{"compound": "monoclinic AgLa2MnO6", "space_group": "P21/c, #14", "method": "DFT (PBE)", "largest atomic moment [μB]": 2.26, "magnetisation [T]": 0.18, "lead of parallel spins over the best other order [meV per magnetic atom]": 19}
{"compound": "CoRuF8", "space_group": "C2/m", "method": "DFT (r2SCAN)", "largest atomic moment [μB]": 1.68, "magnetisation [T]": 0.46}
{"compound": "orthorhombic Na2FeN2", "space_group": "Ibam, #72", "method": "DFT (r2SCAN)", "largest atomic moment [μB]": 2.36, "magnetisation [T]": 0.00, "size of the spin polarisation at Fermi level [%]": 0.0, "lead of parallel spins over the best other order [meV per magnetic atom]": -233}
{"compound": "monoclinic Ag5Zn2Fe3O10", "space_group": "C2/m, #12", "method": "DFT (r2SCAN)", "largest atomic moment [μB]": 3.86, "magnetisation [T]": 0.05, "lead of parallel spins over the best other order [meV per magnetic atom]": -7}
{"compound": "Li2FeO3", "space_group": "Cmc21", "method": "r2SCAN+U", "largest atomic moment [μB]": 3.05, "magnetisation [T]": 0.00, "lead of parallel spins over the best other order [meV per magnetic atom]": -31}
{"compound": "LaCo3Ga2", "space_group": "P6/mmm", "method": "DFT (r2SCAN)", "largest atomic moment [μB]": 1.44, "magnetisation [T]": 0.00, "size of the spin polarisation at Fermi level [%]": 0.0, "lead of parallel spins over the best other order [meV per magnetic atom]": -23.1}
{"compound": "orthorhombic Gd2HfO5", "space_group": "Cmcm, #63", "method": "DFT (r2SCAN)", "largest atomic moment [μB]": 6.83, "magnetisation [T]": 0.00, "lead of parallel spins over the best other order [meV per magnetic atom]": -4}
{"compound": "rhombohedral La2CuAlO6", "space_group": "R-3, #148", "method": "DFT (r2SCAN)", "largest atomic moment [μB]": 1.03, "magnetisation [T]": 0.00, "lead of parallel spins over the best other order [meV per magnetic atom]": -18}
{"compound": "orthorhombic V2O3", "space_group": "Ibca, #73", "method": "r2SCAN+U", "remark": "the magnetic order is undecided", "largest atomic moment [μB]": 1.56, "measured": "V2O3 (monoclinic): ordered moment = 1.2 μB (for V, low-temperature phase)"}
{"compound": "hexagonal NiFe(CN2)2", "space_group": "P-6m2, #187", "method": "r2SCAN+rVV10", "largest atomic moment [μB]": 3.33, "magnetisation [T]": 0.00, "lead of parallel spins over the best other order [meV per magnetic atom]": -131}
{"compound": "orthorhombic Cs5(O2)F5", "space_group": "Cmmm, #65", "method": "HSE06+D3", "largest atomic moment [μB]": 0.55, "magnetisation [T]": 0.07, "lead of parallel spins over the best other order [meV per magnetic atom]": 0.0}
{"compound": "orthorhombic MgMnO3", "space_group": "Pnma, #62", "method": "DFT (PBE)", "largest atomic moment [μB]": 2.30, "magnetisation [T]": 0.00, "lead of parallel spins over the best other order [meV per magnetic atom]": -47, "measured": "MgMnO3 (R-3): ordered moment = 2.527 μB (for Mn, 3 K, powder neutron diffraction)"}
{"compound": "tetragonal CeRu2P2", "space_group": "I4/mmm, #139", "method": "DFT (r2SCAN)", "largest atomic moment [μB]": 0.71, "magnetisation [T]": 0.09, "size of the spin polarisation at Fermi level [%]": 30, "lead of parallel spins over the best other order [meV per magnetic atom]": 2}
{"compound": "rhombohedral YFe(BO3)2", "space_group": "R-3, #148", "method": "r2SCAN+U", "largest atomic moment [μB]": 4.09, "magnetisation [T]": 0.00, "lead of parallel spins over the best other order [meV per magnetic atom]": -5}
{"compound": "monoclinic MnHg4", "space_group": "C2/m, #12", "method": "DFT (r2SCAN)", "largest atomic moment [μB]": 4.33, "magnetisation [T]": 0.00, "size of the spin polarisation at Fermi level [%]": 0.0, "lead of parallel spins over the best other order [meV per magnetic atom]": -13}
{"compound": "trigonal Ce2Ni2Sn7As9", "space_group": "P-3m1, #164", "method": "DFT (r2SCAN)", "remark": "the magnetic order is undecided", "largest atomic moment [μB]": 0.67, "magnetisation [T]": 0.03, "size of the spin polarisation at Fermi level [%]": 35}
{"compound": "cubic Ni2GaO4", "space_group": "Fd-3m, #227", "method": "DFT (r2SCAN)", "largest atomic moment [μB]": 1.33, "magnetisation [T]": 0.51, "size of the spin polarisation at Fermi level [%]": 100, "lead of parallel spins over the best other order [meV per magnetic atom]": 6}
{"compound": "Fe2P-type MnFeP", "method": "DFT (r2SCAN)", "largest atomic moment [μB]": 3.14, "magnetisation [T]": 1.53, "size of the spin polarisation at Fermi level [%]": 18, "lead of parallel spins over the best other order [meV per magnetic atom]": 156.9, "measured": "MnFeP (Pnma): ordered moment = 2.6 μB (for Mn)"}
{"compound": "hexagonal Fe3GaAs", "space_group": "P-6m2, #187", "method": "DFT (r2SCAN)", "largest atomic moment [μB]": 2.80, "magnetisation [T]": 1.21, "size of the spin polarisation at Fermi level [%]": 30, "lead of parallel spins over the best other order [meV per magnetic atom]": 9}
{"compound": "monoclinic CuUO4", "space_group": "P21/c, #14", "method": "DFT (r2SCAN)", "largest atomic moment [μB]": 0.64, "magnetisation [T]": 0.00, "lead of parallel spins over the best other order [meV per magnetic atom]": -7}
{"compound": "tetragonal ThMnSi3", "space_group": "I4mm, #107", "method": "DFT (r2SCAN)", "largest atomic moment [μB]": 1.40, "magnetisation [T]": 0.15, "size of the spin polarisation at Fermi level [%]": 0.0, "lead of parallel spins over the best other order [meV per magnetic atom]": 12}
{"compound": "hexagonal Ta3Co2Ge3C", "space_group": "P63/mcm, #193", "method": "DFT (r2SCAN)", "largest atomic moment [μB]": 0.85, "magnetisation [T]": 0.00, "size of the spin polarisation at Fermi level [%]": 0.0, "lead of parallel spins over the best other order [meV per magnetic atom]": -25}
{"compound": "Cs2TlCuF6", "space_group": "Fm-3m", "method": "DFT (r2SCAN)", "largest atomic moment [μB]": 1.12, "magnetisation [T]": 0.00, "lead of parallel spins over the best other order [meV per magnetic atom]": -55.9}
{"compound": "tetragonal CuFeSeS", "space_group": "I-4m2, #119", "method": "DFT (r2SCAN)", "largest atomic moment [μB]": 3.22, "magnetisation [T]": 0.00, "lead of parallel spins over the best other order [meV per magnetic atom]": -415}